First-principles data

According to r2SCAN shifted to the HSE06 gap+SOC, Na2LiTlBr4 (Cmcm) has a RI (long-wavelength limit) of 1.85, a high-frequency relative permittivity of 3.44, a 589 nm refractive index of 1.91, a long-wavelength Δn of 0.023, a birefringence (λ = 589 nm) of 0.023 and an Abbe value of 22.

According to r2SCAN shifted to the HSE06 gap, ordered MgSe₀.₅S₀.₅ (P3m1, trigonal) has a RI (long-wavelength limit) of 2.03, a high-frequency relative permittivity of 4.12, a 589 nm refractive index of 2.10, a long-wavelength Δn of 0.019, a birefringence (λ = 589 nm) of 0.022 and an Abbe value of 21.

At the r2SCAN shifted to the HSE06 gap level, C1 Ca1 O3 (P1̄, triclinic) shows a RI (long-wavelength limit) of 1.63, a high-frequency relative permittivity of 2.66, a 589 nm refractive index of 1.65, a long-wavelength Δn of 0.184, a birefringence (λ = 589 nm) of 0.192 and an Abbe value of 65. Experiment gives C1 Ca1 O3 (R-3c) an electronic permittivity of 2.17 (along c, infrared reflectance). Experiment gives C1 Ca1 O3 (calcite) a refractive index of 1.658 (at 589 nm, one index of a birefringent crystal). Experiment gives C1 Ca1 O3 (calcite, R-3c) a size of the birefringence of 0.17 (at 589 nm).

At the r2SCAN shifted to the HSE06 gap level, O6 Si1 Sr1 Te1 (P3̄1c, trigonal) shows a RI (long-wavelength limit) of 1.76, a high-frequency relative permittivity of 3.10, a 589 nm refractive index of 1.78, a long-wavelength Δn of 0.058, a birefringence (λ = 589 nm) of 0.063 and an Abbe value of 54.

According to r2SCAN+rVV10 shifted to the HSE06 gap, RbKCuAs (P21/m) has a RI (long-wavelength limit) of 2.45, a high-frequency relative permittivity of 6.01, a 589 nm refractive index of 2.90, a long-wavelength Δn of 0.360, a birefringence (λ = 589 nm) of 0.758 and a photon energy hν at the 1 per micron onset of direct absorption of 2.20 eV.

According to r2SCAN+U shifted to the HSE06 gap, Ca2 Cr1 Mn1 O6 (P1̄, triclinic) has a RI (long-wavelength limit) of 2.58, a high-frequency relative permittivity of 6.65, a 589 nm refractive index of 3.23, a long-wavelength Δn of 0.183, a birefringence (λ = 589 nm) of 0.702 and a photon energy hν at the 1 per micron onset of direct absorption of 2.06 eV.

At the r2SCAN shifted to the HSE06 gap level, B2 Lu1 O6 Sc1 (R3̄, rhombohedral) shows a RI (long-wavelength limit) of 1.79, a high-frequency relative permittivity of 3.21, a 589 nm refractive index of 1.81, a long-wavelength Δn of 0.057, a birefringence (λ = 589 nm) of 0.059 and an Abbe value of 60.

At the r2SCAN+U+rVV10 shifted to the HSE06 gap level, CoSeO₃·H₂O (P2₁/c, monoclinic) shows a RI (long-wavelength limit) of 1.81, a high-frequency relative permittivity of 3.29, a 589 nm refractive index of 1.85, a long-wavelength Δn of 0.149, a birefringence (λ = 589 nm) of 0.159 and an Abbe value of 37.

According to r2SCAN shifted to the HSE06 gap+SOC, Mg1 Po2 Rb2 (Ibam, orthorhombic) has a RI (long-wavelength limit) of 2.25, a high-frequency relative permittivity of 5.08, a 589 nm refractive index of 2.53, a long-wavelength Δn of 0.070, a birefringence (λ = 589 nm) of 0.089 and a photon energy hν at the 1 per micron onset of direct absorption of 1.80 eV.

According to r2SCAN+rVV10 shifted to the HSE06 gap, C₈H₅BF₃IO₄ (P1̄, triclinic) has a RI (long-wavelength limit) of 1.78, a high-frequency relative permittivity of 3.17, a 589 nm refractive index of 1.82, a long-wavelength Δn of 0.421, a birefringence (λ = 589 nm) of 0.467 and an Abbe value of 25.

At the r2SCAN+rVV10 shifted to the HSE06 gap level, Cs2 Pa1 Se6 U1 (Fm3̄m, cubic) shows a RI (long-wavelength limit) of 3.05, a high-frequency relative permittivity of 9.29, a 589 nm refractive index of 2.62, a photon energy hν at the 1 per micron onset of direct absorption of 1.06 eV, a calculated optical absorption onset relative to E_g of 0.04 eV and a photon energy hν at the 10 per micron onset of direct absorption of 1.19 eV.

At the r2SCAN+rVV10 shifted to the HSE06 gap level, Ba2 Mg1 S5 Sn1 (Cmc2₁, orthorhombic) shows a RI (long-wavelength limit) of 2.33, a high-frequency relative permittivity of 5.44, a 589 nm refractive index of 2.48, a long-wavelength Δn of 0.094, a birefringence (λ = 589 nm) of 0.277 and a photon energy hν at the 1 per micron onset of direct absorption of 1.49 eV.

According to r2SCAN shifted to the HSE06 gap, NdGaGe2O7 (P21/c) has a RI (long-wavelength limit) of 1.83, a high-frequency relative permittivity of 3.36, a 589 nm refractive index of 1.86, a long-wavelength Δn of 0.058, a birefringence (λ = 589 nm) of 0.061 and an Abbe value of 48.

At the r2SCAN+rVV10 shifted to the HSE06 gap level, C₁₄H₆N₂O₄ (P1̄, triclinic) shows a RI (long-wavelength limit) of 2.04, a high-frequency relative permittivity of 4.17, a 589 nm refractive index of 2.29, a long-wavelength Δn of 0.734, a birefringence (λ = 589 nm) of 1.110 and a photon energy hν at the 1 per micron onset of direct absorption of 2.49 eV.

At the r2SCAN shifted to the HSE06 gap level, Ag1 Al1 O4 Zn2 (I4̄2m, tetragonal) shows a RI (long-wavelength limit) of 1.93, a high-frequency relative permittivity of 3.72, a 589 nm refractive index of 2.01, a long-wavelength Δn of 0.029, a birefringence (λ = 589 nm) of 0.019 and a photon energy hν at the 1 per micron onset of direct absorption of 2.47 eV.

At the r2SCAN+rVV10 shifted to the HSE06 gap level, C₁₆H₁₆ (P4̄n2, tetragonal) shows a RI (long-wavelength limit) of 1.83, a high-frequency relative permittivity of 3.34, a 589 nm refractive index of 1.88, a long-wavelength Δn of 0.218, a birefringence (λ = 589 nm) of 0.252 and an Abbe value of 22.

At the r2SCAN shifted to the HSE06 gap level, Mn1 O6 Pa1 Pb1 (C2, monoclinic) shows a RI (long-wavelength limit) of 2.20, a high-frequency relative permittivity of 4.82, a 589 nm refractive index of 2.27, a long-wavelength Δn of 0.144, a birefringence (λ = 589 nm) of 0.154 and an Abbe value of 21.

According to r2SCAN+rVV10 shifted to the HSE06 gap, Br4 I1 Na1 (C2/c, monoclinic) has a RI (long-wavelength limit) of 2.24, a high-frequency relative permittivity of 5.00, a 589 nm refractive index of 2.47, a long-wavelength Δn of 0.863, a birefringence (λ = 589 nm) of 1.155 and a photon energy hν at the 1 per micron onset of direct absorption of 2.84 eV.

According to r2SCAN shifted to the HSE06 gap, Cr1 P2 S7 Tl1 (C2, monoclinic) has a RI (long-wavelength limit) of 2.40, a high-frequency relative permittivity of 5.78, a 589 nm refractive index of 2.56, a long-wavelength Δn of 0.165, a birefringence (λ = 589 nm) of 0.219 and an Abbe value of 11.

At the r2SCAN+rVV10 shifted to the HSE06 gap level, CsAgDyCl5 (C2/c) shows a RI (long-wavelength limit) of 1.72, a high-frequency relative permittivity of 2.96, a 589 nm refractive index of 1.75, a long-wavelength Δn of 0.036, a birefringence (λ = 589 nm) of 0.040 and an Abbe value of 37.

According to r2SCAN shifted to the HSE06 gap, cubic RbMgF₃ has a RI (long-wavelength limit) of 1.45, a high-frequency relative permittivity of 2.11, a 589 nm refractive index of 1.46, an Abbe value of 120, a photon energy hν at the 1 per micron onset of direct absorption of 9.74 eV and a calculated optical absorption onset relative to E_g of 0.13 eV.

At the r2SCAN+U shifted to the HSE06 gap level, F3 Mn1 (P1̄, triclinic) shows a RI (long-wavelength limit) of 1.76, a high-frequency relative permittivity of 3.09, a 589 nm refractive index of 1.93, a long-wavelength Δn of 0.159, a birefringence (λ = 589 nm) of 0.331 and a photon energy hν at the 1 per micron onset of direct absorption of 2.29 eV.

At the r2SCAN shifted to the HSE06 gap level, MgNbF6 (C2/m) shows a RI (long-wavelength limit) of 1.47, a high-frequency relative permittivity of 2.15, a 589 nm refractive index of 1.49, a long-wavelength Δn of 0.011, a birefringence (λ = 589 nm) of 0.018 and a photon energy hν at the 1 per micron onset of direct absorption of 2.40 eV.

According to r2SCAN+U shifted to the HSE06 gap, KCrF3 (P4/mmm) has a RI (long-wavelength limit) of 1.48, a high-frequency relative permittivity of 2.20, a 589 nm refractive index of 1.50, a long-wavelength Δn of 0.019, a birefringence (λ = 589 nm) of 0.023 and an Abbe value of 59.